{"compound": "ZrTiN2", "space_group": "P4/mmm", "system": "+3% uniaxial strain along [001], other dimensions held", "method": "GGA-PBE", "lowest zone-center optical phonon frequency (negative if imaginary) [cm-1]": 208.4}
{"compound": "HfNbC2 (hafnium niobium carbide)", "space_group": "P4/mmm, no. 123", "method": "MACE-MPA-0 (machine-learned potential)", "Hill-averaged shear modulus G_H [GPa]": 197.0, "Young's modulus E in the Hill approximation [GPa]": 485.1, "second-order elastic constant C11 [GPa]": 564.7, "second-order elastic constant C12 [GPa]": 212.7, "second-order elastic constant C13 [GPa]": 132.6, "second-order elastic constant C33 [GPa]": 622.6}
{"compound": "La2MnSnO6 (lanthanum manganese tin oxide)", "space_group": "C2/m, no. 12", "system": "-1% strain applied along the [100] axis", "method": "PET-OMat-S (machine-learned potential)", "volume [Å3/atom]": 13.9}
{"compound": "BaMn2As2O8", "space_group": "R-3, no. 148", "method": "r²SCAN", "maximum atom-resolved spin moment [μB]": 4.510}
{"compound": "Si8C7Ge", "space_group": "Pm", "system": "-1% biaxial strain in the (100) plane", "method": "GGA-PBEsol", "distance from C to its farthest first-shell neighbor [angstrom]": 1.987, "out-of-plane strain normal to (100) [%]": 0.617}
{"compound": "ordered In0.2Ga0.8P0.8Sb0.2", "space_group": "R3m, no. 160", "system": "+0.5% strain applied along the [0001] axis", "method": "GGA-PBEsol", "energy difference ΔE with respect to the unstrained lattice [meV per atom]": 0.197, "uniaxial stress (tension positive) [GPa]": 0.659}
{"compound": "ordered Ge0.75Si1.25C", "space_group": "Pm, no. 6", "system": "at p = 15 GPa", "method": "GFN1-xTB (tight binding)", "remark": "doubtful: it relaxed to a cell whose proportions differ from the given one's by over 8%", "theoretical energy band gap [eV]": 0.00}
{"compound": "Mn2PCl", "space_group": "P3m1", "method": "GGA-PBEsol", "remark": "not the ground state", "lattice parameter a [angstrom]": 3.159, "lattice constant c [angstrom]": 7.471, "ρ_calc [g/cc]": 4.533, "mean distance to the closest neighbouring atom [angstrom]": 2.251}
{"compound": "Pt3TeSe5", "space_group": "P3m1, no. 156", "method": "r2SCAN+rVV10", "mean density of states in a window of roughly ±0.2 eV centred on E_F [states/eV per atom]": 0.252}
{"compound": "HfTaNb2C4 (hafnium tantalum niobium carbide)", "space_group": "C2/m, no. 12", "method": "MACE-MPA-0 (machine-learned potential)", "remark": "without LO-TO splitting", "maximum zone-center phonon frequency (no LO-TO splitting) [cm-1]": 681}
{"compound": "Hg5S3SeTe", "space_group": "R3m", "system": "-3% biaxial strain in the (0001) plane", "method": "GGA-PBEsol", "out-of-plane strain normal to (0001) [%]": 2.832}
{"compound": "4H-zinc sulfide", "system": "(0001) biaxial strain, ε = -3%", "method": "Stillinger-Weber (force field)", "energy difference ΔE with respect to the unstrained lattice [meV per atom]": 17.45, "mean in-plane stress (negative in compression) [GPa]": -5.828}
{"compound": "lithium arsenide", "space_group": "Fm-3m, no. 225", "method": "SevenNet-0 (machine-learned potential)", "volume [Å3/atom]": 14.3, "measured": "Li3As (P63/mmc): volume = 16.27 Å³/atom (diffraction)"}
{"compound": "MnFe2Co9", "space_group": "P4/mmm", "method": "MACE-MPA-0 (machine-learned potential)", "B_0 [GPa]": 145}
{"compound": "ordered Co2Si0.25Ge0.75", "space_group": "P-6m2, no. 187", "system": "at p = 7.5 GPa", "method": "GGA-PBEsol", "volume [Å3/atom]": 10.6}
{"compound": "Hf5CN4", "space_group": "R-3m, no. 166", "method": "GGA-PBE", "volume [Å3/atom]": 11.8}
{"compound": "CoNi3Ge8 (cobalt nickel germanide)", "space_group": "P4/mmm, no. 123", "method": "SevenNet-l3i5 (machine-learned potential)", "remark": "without LO-TO splitting", "maximum zone-center phonon frequency (no LO-TO splitting) [cm-1]": 240}
{"compound": "Nb2CN", "space_group": "Imma, no. 74", "method": "vdW-DF", "mean density of states in a window of roughly ±0.4 eV centred on E_F [states/eV per atom]": 0.372}
{"compound": "ordered Ge0.75Si0.25", "space_group": "P3m1, no. 156", "system": "(0001) biaxial strain, ε = -1.5%", "method": "Tersoff (force field)", "remark": "without LO-TO splitting", "maximum zone-center phonon frequency (no LO-TO splitting) [cm-1]": 443}
{"compound": "Y2Sc2GaN5 (yttrium scandium gallium nitride)", "space_group": "R3m, no. 160", "system": "at the lattice parameters of Y2Sc2InN5", "method": "GGA-PBE", "mean distance to the closest neighbouring atom [angstrom]": 2.337, "average distance from the Ga site to its 6 nearest neighbors [angstrom]": 2.285}
{"compound": "thortveitite-type yttrium disilicate", "system": "uniaxial [010] strain of +1.5%, laterally clamped", "method": "PBE0@PBE", "theoretical smallest direct gap [eV]": 7.270}
{"compound": "Sc2InGaN4", "space_group": "Pmm2", "system": "-0.5% biaxial strain in the (001) plane", "method": "GGA-PBE", "volume [Å3/atom]": 11.5}
{"compound": "Zn2SbAsO7", "space_group": "C2/m, no. 12", "method": "GGA-PBEsol", "remark": "doubtful", "directionally averaged hole effective mass (harmonic mean) [m0]": 1.780}
{"compound": "K3TaO8 (potassium tantalum oxide)", "space_group": "I-42m, no. 121", "system": "(001) biaxial strain, ε = +0.8%", "method": "SCAN", "directionally averaged hole effective mass (harmonic mean) [m0]": 3.987}